Ba3ZnO4 (barium zinc oxide) (space group #167)
functional: evGW@r2SCAN
calculated band gap Eg: 3.9 eV

LaCoAs (lanthanum cobalt arsenide) (space group #109), lattice parameters set to LaRhAs values
functional: DFT-HSE06
lowest q = 0 optical phonon frequency ν_opt (minus sign if imaginary): 86.56 cm-1

CHf4N2 (space group #119)
functional: DFT-HSE06
ΔEf: -1.3 eV/atom

Hg4MgS3Te2 (space group #119)
functional: PET-OMat-S (machine-learned potential)
ΔEf: -0.3 eV/atom

intermetallic TiNbAl (space group #194), strained +3.6% in shear between [11-20] and [1-100]
functional: OFR2
density of states within about 0.2 eV of the Fermi energy: 0.454 states/eV per atom
strain energy per atom: 5.560 meV/atom
stress in shear: 2.979 GPa

TlVBr6 (thallium vanadium bromide) (space group #12)
functional: DFT-r2SCAN
remark: doubtful
hole effective mass (harmonic mean over directions): 0.850 m0

C40 Si2V (space group #180)
functional: r2SCAN+rVV10
density of states within about 0.4 eV of the Fermi energy: 0.441 states/eV per atom

Cs2CdO2 (cesium cadmium oxide) (space group #139)
functional: PET-OMat-S (machine-learned potential)
VRH shear modulus G: 8.38 GPa
Young's modulus (Voigt–Reuss–Hill average): 22.00 GPa
elastic stiffness coefficient c11: 24.55 GPa
elastic stiffness coefficient c12: 10.74 GPa
elastic stiffness coefficient c13: 18.05 GPa
elastic stiffness coefficient c33: 50.70 GPa

perovskite LaLuO3, under uniaxial strain of -1% in the [100] direction
functional: DFT-PBEsol
cell volume per atom: 14 A^3/atom

NiAu4Cu (space group P4/mmm)
functional: SevenNet-l3i5 (machine-learned potential)
VRH shear modulus G: 10.54 GPa
Young's modulus (Voigt–Reuss–Hill average): 30.67 GPa
elastic stiffness coefficient c11: 123.9 GPa
elastic stiffness coefficient c12: 116.8 GPa
elastic stiffness coefficient c13: 110.7 GPa
elastic stiffness coefficient c33: 111.6 GPa

intermetallic TiCoAl5 (space group #123)
functional: PBEsol+DMFT
calculated band gap Eg: 0.0 eV

intermetallic BaSr2Ca2Mg (space group #119)
functional: DFT (LDA)
remark: doubtful: it includes the strain energy of another functional's geometry
ΔEf: 0.0 eV/atom

HfTaIn4 (space group P4/mmm), -1% biaxial strain in the (001) plane
functional: MACE-MPA-0 (machine-learned potential)
cell volume per atom: 22 A^3/atom

VWCN (space group P3m1)
functional: DFT (LDA)
density of states within about 0.2 eV of the Fermi energy: 0.233 states/eV per atom
mean carrier speed at the Fermi energy: 2.680 10⁵ m/s

InAl2N3 (indium aluminum nitride) (space group #156), under uniaxial strain of -1.5% in the [0001] direction
functional: GLLB-SC
calculated direct band gap: 2.515 eV

PtB (platinum boride) (space group #62), lattice parameters set to NiB values
functional: DFT-r2SCAN
density of states within about 0.2 eV of the Fermi energy: 0.225 states/eV per atom

L12 Pd3Ti (space group #221), under uniaxial strain of +1.5% in the [111] direction
functional: DFT-PBEsol
cell volume per atom: 15 A^3/atom
expt.: unstrained Pd3Ti (Pm-3m): volume = 13.94 Å³/atom (diffraction)

BrCl5K2Mn (space group #107)
functional: MACE-MPA-0 (machine-learned potential)
cell volume per atom: 28 A^3/atom

HfPd3Au2 (space group Cmmm)
functional: DFT-PBEsol
incompressibility: 190 GPa

YRuPdSi2 (yttrium ruthenium palladium silicide) (space group #119)
functional: optB88-vdW
calculated band gap Eg: 0.0 eV

Sr2YScNi4Zn2 (space group C222), on the lattice of Sr2YScPt4Zn2
functional: DFT-r2SCAN
remark: without LO-TO splitting
highest Γ-point phonon frequency: 187 cm-1

intermetallic TiAg2Au (space group #139)
functional: DFT-PBEsol
lattice parameter a: 4.054 angstrom
cell length c: 7.984 angstrom
density: 11.66 g/cm³
average nearest-neighbor distance: 2.845 angstrom

intermetallic TaMo5 (space group #65), +2% biaxial strain in (001), no Poisson relaxation
functional: DFT-PBEsol
density of states within about 0.2 eV of the Fermi energy: 0.520 states/eV per atom
strain energy per atom: 22.90 meV/atom
mean biaxial stress (tension positive): 11.07 GPa

Mg5ZnO6 (magnesium zinc oxide) (space group #164), ε_biax = +1.5% in the (0001) plane
functional: DFT-r2SCAN
lattice strain Δd/d0 of the (0001) planes: -0.625 %